First-principles data

- Bi1 Na4 O6 V1 in C2/c, monoclinic: PBE+U volume 12.7 Å³ per atom
- Ga1 Te1 in R3m, rhombohedral: PBE+D3(BJ) volume 29.8 Å³ per atom; vs observed: Ga1 Te1 (C2/m): volume = 29.94 Å³/atom (diffraction)
- Fe3 Li3 O8 Pd1 in R-3m, rhombohedral: r2SCAN density 4.777 g/cm³, mean distance to the nearest neighbour 2.044 Å, lattice constant a 5.928 Å, lattice constant c 14.49 Å, mean distance from the Pd site to its 6 nearest neighbours 2.001 Å
- Mo1 N2 W1 in P6_3/mmc, hexagonal: PET-MAD-S 1.6 (machine-learned potential) formation energy -0.44 eV per atom